Simulation summary

BaSrMg4Bi4 [P-3m1] / GGA-PBE / lattice constant a: 4.886 Å / lattice constant c: 16.36 Å / density: 5.684 g/cm³ / mean distance to the nearest neighbour: 3.089 Å / shortest distance from Ba to its first shell of neighbours: 3.591 Å / longest distance from Ba to its first shell of neighbours: 3.591 Å
ordered W0.5Mo0.5Te2 [Cm, monoclinic] / PBE+D3(BJ) / lattice constant a: 13.86 Å / lattice constant b: 3.508 Å / lattice constant c: 6.077 Å / density: 8.977 g/cm³ / mean distance to the nearest neighbour: 2.718 Å / β of the conventional cell: 98.42 °
ordered In0.5Al0.5N [P3m1, trigonal], +1.5% strain applied along the [0001] axis / GGA-PBE / lattice constant a: 3.329 Å / lattice constant c: 16.69 Å / density: 5.281 g/cm³ / mean distance to the nearest neighbour: 1.990 Å / shortest distance from Al to its first shell of neighbours: 1.894 Å / longest distance from Al to its first shell of neighbours: 2.007 Å
Cd2 S2 Se1 Zn1 [Imm2, orthorhombic] / GGA-PBEsol / lattice constant a: 4.069 Å / lattice constant b: 12.16 Å / lattice constant c: 5.795 Å / density: 5.019 g/cm³ / mean distance to the nearest neighbour: 2.410 Å / shortest distance from Zn to its first shell of neighbours: 2.318 Å
Ge4 Ni2 Pd1 Pt1 [Pm, monoclinic], +2.4% (001) biaxial strain / GGA-PBEsol / lattice constant a: 5.674 Å / lattice constant b: 3.607 Å / lattice constant c: 5.816 Å / density: 9.899 g/cm³ / mean distance to the nearest neighbour: 2.409 Å / shortest distance from Ge to its first shell of neighbours: 2.383 Å
Ag1 Cs1 F3 [I4/mcm, tetragonal] / r²SCAN / lattice constant a: 6.334 Å / lattice constant c: 8.721 Å / density: 5.652 g/cm³ / mean distance to the nearest neighbour: 2.322 Å / shortest distance from Cs to its first shell of neighbours: 3.129 Å / longest distance from Cs to its first shell of neighbours: 3.167 Å; vs experimental value: a = 6.489, c = 8.52 Å (powder, X-ray diffraction)
Ge1 Pd1 Pt1 [Pm, monoclinic], +0.8% (010) biaxial strain / GGA-PBE / lattice constant a: 6.796 Å / lattice constant b: 3.486 Å / lattice constant c: 6.834 Å / density: 13.25 g/cm³ / mean distance to the nearest neighbour: 2.546 Å / shortest distance from Pt to its first shell of neighbours: 2.491 Å
PtCoO2 [R-3m], at 1.5 GPa / GGA-PBEsol / lattice constant a: 2.801 Å / lattice constant c: 17.71 Å / density: 11.84 g/cm³ / mean distance to the nearest neighbour: 1.909 Å / shortest distance from Co to its first shell of neighbours: 1.884 Å / longest distance from Co to its first shell of neighbours: 1.884 Å; vs experimental value: PtCoO2 (delafossite, R-3m) at ambient pressure: a = 2.82, c = 17.8 Å
monoclinic K2SnBr6, -1% (001) biaxial strain / r²SCAN / lattice constant a: 7.383 Å / lattice constant b: 7.621 Å / lattice constant c: 12.91 Å / density: 3.744 g/cm³ / mean distance to the nearest neighbour: 2.785 Å / shortest distance from Sn to its first shell of neighbours: 2.624 Å; vs experimental value: K2SnBr6 (P21/c): a = 7.435, b = 7.437 Å (single crystal, single-crystal X-ray diffraction, on the paper's own axes); unstrained K2SnBr6 (phase not stated): density 3.783 g/cm³
ordered Ga1.5Al0.5O3 [R3, rhombohedral], +3% (0001) biaxial strain / GGA-PBE / lattice constant a: 5.151 Å / lattice constant c: 13.26 Å / density: 5.431 g/cm³ / mean distance to the nearest neighbour: 1.962 Å / shortest distance from Ga to its first shell of neighbours: 1.976 Å / longest distance from Ga to its first shell of neighbours: 2.154 Å
Cr2 Nb1 P4 Ti1 [Pm, monoclinic], at p = 6 GPa / GGA-PBE / lattice constant a: 5.775 Å / lattice constant b: 3.390 Å / lattice constant c: 6.150 Å / density: 5.351 g/cm³ / mean distance to the nearest neighbour: 2.376 Å / mean distance from the Ti site to its 6 nearest neighbours: 2.442 Å
SnGeSSe3 [P3m1], -2.4% biaxial strain in the (0001) plane / r2SCAN+D3(BJ) / lattice constant a: 3.581 Å / lattice constant c: 12.43 Å / density: 5.539 g/cm³ / mean distance to the nearest neighbour: 2.565 Å / shortest distance from Se to its first shell of neighbours: 2.547 Å / longest distance from Se to its first shell of neighbours: 2.644 Å